HSE06@PBE predicts that BaHf2O6Sr [Amm2] has a computed band gap of 5.47 eV.
vdW-DF-cx predicts that CaNb2O6Pb [P4/mmm] has a computed band gap of 0.00 eV.
HSE06 predicts that Y6ScGaN8 [R-3m] has a computed band gap of 1.26 eV.
PBE predicts that Ti2TaMoSi4 [Pmm2] (+1.5% biaxial strain in the (001) plane, other dimensions held) has a computed band gap of 0.00 eV.
PBE0 predicts that In5NP3As [Imm2] has a computed band gap of 1.10 eV.
TPSS gives rock-salt CdS [Fm-3m] a computed band gap of 0.48 eV. In experiments on CdS (P63mc), the band gap is 2.5 eV.
PBE gives S2Se3Sn3Te [R3] a computed band gap of 0.40 eV.
PBE gives Mo3N2Ti [Imm2] ((001) in-plane biaxial strain of -1%) a computed band gap of 0.00 eV.
PBE predicts that BrClCs2 [C2/m] ((001) in-plane biaxial strain of +0.8%) has a computed band gap of 4.40 eV.
PBE gives CrMoN2 [P-6m2] (remark: not the ground state) a computed band gap of 0.00 eV.
PBEsol gives GeMg4O8Si [P3m1] (-0.8% uniaxial strain parallel to [0001]) a computed band gap of 3.96 eV.
HSE06@PBE predicts that AlAs2B4N3 [Cm] has a computed band gap of 1.22 eV.
HSE06 gives BrCl2K3 [P-6m2] (P-6m2 atomic arrangement with 19% mixed pairs) a computed band gap of 5.54 eV.
rev-vdW-DF2 predicts that Bi3S2Sb3Se4 [P3m1] (external pressure of 1.5 GPa) has a computed band gap of 0.00 eV.
HSE06@PBE predicts that sapphire (Al2O3) has a computed band gap of 7.63 eV. Measurements on it find a band gap of 8.8 eV (α, 300 K).
PBEsol gives N2SiZn [P3m1] a computed band gap of 0.72 eV.
PBE+D3(BJ) predicts that NbPtSSe3 [P3m1] has a computed band gap of 0.00 eV.
LDA gives HgSe [P63/mmc] a computed band gap of 0.00 eV. In the lab, HgSe (F-43m) shows a band gap of 0.0 eV (zero-gap material).
PW91 gives LaO3Sc [P63/mmc] a computed band gap of 3.29 eV. Measurements on LaO3Sc (Pnma) find a band gap of 6.0 eV (onset of optical conductivity).
r2SCAN gives CdHgSe2 [R3m] (remark: doubtful: so small a gap may close between the k-points) a computed band gap of 0.03 eV.
HSE06 gives SiGe [P3m1] a computed band gap of 0.92 eV. In the lab, Si0.5Ge0.5 (alloy, amorphous) shows an optical gap of 1.45 eV (film, hydrogenated a-Si,Ge:H, about 50 at.% Ge, glow discharge, Tauc plot).
HSE06@PBE predicts that O6Si2Zr [C222] (-2% uniaxial strain parallel to [010]) has a computed band gap of 6.77 eV.
LAK gives half-Heusler TiCoSb [F-43m] (-2% biaxial strain in the (111) plane) a computed band gap of 1.21 eV.
PBE gives a sheet of BiSbSe3 (+3% biaxial strain in its plane) a computed band gap of 0.28 eV.